[r²SCAN with the gap of HSE06, with independent particles] Ti3O3N2 in Cmcm, gap: HSE06, wavelength: 365, period: 100, width: 30, height: 150: Re(ñ) of the film at 365 nm = 3.36, 365 nm k value of the film = 0.34
[r2SCAN meta-GGA] Ge2InTb2 in P4/mbm, tetragonal, (210) face: surface formation energy = 0.88 J/m²
[r2SCAN meta-GGA] chalcopyrite-type zinc silicon phosphide, temperature: 300: largest principal value of the r2SCAN BTE lattice thermal conductivity tensor at room temperature = 27.95 W/(m·K), isotope-pure κph at room temperature, averaged over directions (BTE, r2SCAN) = 28.66 W/(m·K), four-phonon scattering fraction for heat-carrying modes at room temperature from the Boltzmann transport equation with r2SCAN = 5.9 %, MFP below which phonons contribute 50% of κ_lat at room temperature (r²SCAN, BTE) = 516.4 nm, κL along a at room temperature (BTE, r2SCAN) = 27.57 W/(m·K), r2SCAN lattice thermal conductivity κL in the b direction at room temperature from the phonon Boltzmann equation = 27.57 W/(m·K)
[r2SCAN meta-GGA] FO4Sm3 in R-3m, rhombohedral: ΔHf = -3.87 eV atom⁻¹
[r2SCAN meta-GGA] Ba2F6Mg in P-3m1, trigonal, (0001) face: surface formation energy = 0.51 J/m²
[r2SCAN meta-GGA] Ba2P2Zn in Ibam, orthorhombic: clamped-ion permittivity ε∞ computed with the r2SCAN functional = 8.38
[r²SCAN+rVV10] Cu2I4Zn in I-42m, tetragonal: ΔHf = -0.39 eV atom⁻¹
[DFT (PBEsol)] Mo5Re4Ti2W3 in P4/mmm, tetragonal: magnetic moment = 0.00 μ_B/atom
[r2SCAN meta-GGA] CdHg4Sr in P-6, hexagonal, (12-30) face: surface formation energy = 0.47 J/m²
[r2SCAN meta-GGA] Li8O6Ta in P-1, triclinic: theoretical density = 4.27 g/cm³, decomposition energy (negative if stable) = 91 meV per atom, E_coh per atom = 4.69 eV atom⁻¹
[r2SCAN meta-GGA] B8F12O8Si in P1, triclinic, (001) face, alternative termination: surface formation energy = 0.01 J/m²
[r2SCAN meta-GGA] AlCNSi in R3m, rhombohedral: theoretical density = 3.24 g/cm³, decomposition energy (negative if stable) = 52 meV per atom, E_coh per atom = 6.08 eV atom⁻¹
[r2SCAN meta-GGA] HfO3Zn in R-3c, rhombohedral, (11-26) face: surface formation energy = 1.38 J/m²
[r2SCAN meta-GGA] CaInLuSrTe4 in P2/m, monoclinic: ΔHf = -1.51 eV atom⁻¹
[r²SCAN+rVV10] AsScSe3 in Pnma, orthorhombic: magnetic moment = 0.00 μ_B/atom
[r²SCAN+rVV10] Cu3In6SiTe13Tl in P1, triclinic, temperature: 300: c-axis lattice thermal conductivity at room temperature from the Boltzmann transport equation with r2SCAN = 0.32 W/(m·K)
[r²SCAN+D4] grumiplucite (Bi2HgS4): V/N = 25.6 Å³/atom [measured: volume = 25.32 Å³/atom (diffraction)]
[HSE06 hybrid DFT] Gd2O4Sr in Pnma, orthorhombic: calculated electronic band gap = 5.07 eV
[DFT (PBEsol)] B4Rh4Sr in Cmmm, orthorhombic: theoretical density = 7.43 g/cm³, decomposition energy (negative if stable) = 165 meV per atom, N(EF) = 0.30 per eV per atom
[r²SCAN+rVV10] ordered Mg0.75Zn0.25Sb2 in C222, orthorhombic: magnetic moment = 0.00 μ_B/atom
[r2SCAN meta-GGA] F5Hg2Te in Fmm2, orthorhombic: minimum plasma energy over polarizations = 0.20 eV, ratio of the two largest principal plasma energies (smaller/larger) = 0.26, integrated solar absorptance A_sol of an optically flat surface = 62 %, light transmittance τv of a layer of thickness 10 nm under daylight illumination = 98 %, LSPR quality factor −ε′/ε″ (λ = 633 nm) = 0.00, 633 nm reflectivity = 39 %
[Boltzmann equation in r²SCAN+rVV10] AlS3Si in R-3, rhombohedral, temperature: 300: r²SCAN+rVV10 κl,avg at room temperature = 13.4 W/(m·K), lowest directional κL at room temperature (r2SCAN, phonon BTE) = 2.71 W/(m·K), r2SCAN Boltzmann-transport lattice thermal conductivity anisotropy (highest/lowest direction) at room temperature = 6.92, average phonon linewidth-to-frequency ratio at room temperature from the Boltzmann transport equation with r2SCAN = 1.11 %, proportion of κL due to wave-like phonon tunnelling at room temperature (Boltzmann equation, r2SCAN) = 1.82 %
[r2SCAN meta-GGA] Ca5Hg7O12 in C2/c, (11-3) surface (remark: may be polar): surface formation energy = 0.67 J/m²
[r2SCAN meta-GGA] Be3CdTe4 in P-4m2, tetragonal: V/N = 25.5 Å³/atom
[G₀W₀@r²SCAN, with spin-orbit coupling where it matters, at 300 K] In2SeSi in I-42d, tetragonal, start: r²SCAN, carriers: electrons: conduction-band density of states mass from G₀W₀ = 0.07 m₀
[Boltzmann equation in r²SCAN] Sr5V3O13 in P-3, temperature: 300: average frequency-normalised phonon broadening at room temperature at the r2SCAN level = 8.4 %
[HSE06 hybrid DFT] B6Rb4Sb11 in F23, cubic: V/N = 34.3 Å³/atom
[PBEsol, with the gap widened to HSE06's] AlCdCuTe4Zn in I-4, tetragonal, carriers: electrons: electronic dielectric constant with a scissor shift to the HSE06 band gap = 7.6, static relative permittivity εr with the bandgap opened to match HSE06 = 10.0
[r2SCAN meta-GGA] AsNi2Si in Pmn2_1, orthorhombic: ΔHf = -0.33 eV atom⁻¹
[r²SCAN+rVV10] PtRb2Se2 in Immm, orthorhombic, temperature: 300: c-axis lattice thermal conductivity at room temperature from the Boltzmann transport equation with r2SCAN = 5.06 W/(m·K)
[Boltzmann equation in the hybrid HSE06] AlGeN3Zn in C222_1, orthorhombic, temperature: 300: direction-averaged lattice thermal conductivity κ_lat at room temperature from the HSE06 phonon BTE = 62.16 W/(m·K), smallest principal value of the lattice thermal conductivity tensor at room temperature (HSE06) = 56.8 W/(m·K), HSE06 Boltzmann-transport lattice thermal conductivity anisotropy (highest/lowest direction) at room temperature = 1.17, mean ratio of phonon linewidth to phonon frequency at room temperature from the Boltzmann equation with HSE06 force constants = 0.40 %, off-diagonal share of the lattice thermal conductivity at room temperature in an HSE06 BTE calculation = 0.55 %
[r²SCAN, on the structure from r²SCAN+rVV10, of the electrons alone, at long wavelengths] CaGe5P6Se18 in P1, triclinic: n (r²SCAN) = 2.868, r2SCAN birefringence = 0.255